Simulation summary

Compound & Symmetry & System & Functional & Calculated band-gap energy [eV] & experimental value \\
\hline
zirconium silicon telluride & P4/nmm, #129 & two-dimensional (2D) nanosheet, 1 layer & HSE03 & 0.0 & - \\
titanium monosilicide & - & slab cut parallel to the (100) plane, about 7 Å thick & PW91 & 0.0 & - \\
zincblende aluminium phosphide & F$\bar{4}$3m, #216 & - & HSE06@PBE & 2.4 & band gap 2.45 eV (300 K) \\
Ba2 O6 Ti1 Zr1 & Fm$\bar{3}$m, #225 & - & B3LYP & 4.2 & Ba2 O6 Ti1 Zr1 (alloy, Pm-3m): band gap 3.3 eV (diffuse reflectance) \\
Al2 In1 P3(11$\bar{2}$0) & P3m1, #156 & 8.0 Å film & DFT-PBE & 1.5 & - \\
tetragonal AgI & P4/nmm & sheet, 1 layer & r2SCAN+rVV10 & 2.4 & bulk AgI (phase not stated): band gap 2.8 eV (direct) \\
WC-type MoN & P-6m2 & (11-20) surface, 8.6 Å film & AM05 & 0.0 & bulk MoN (phase not stated): band gap 0 eV (a metal, no gap) \\
In1 Sb1 Se1 Te2 & R3m, #160 & - & r2SCAN+rVV10 & 0.0 & - \\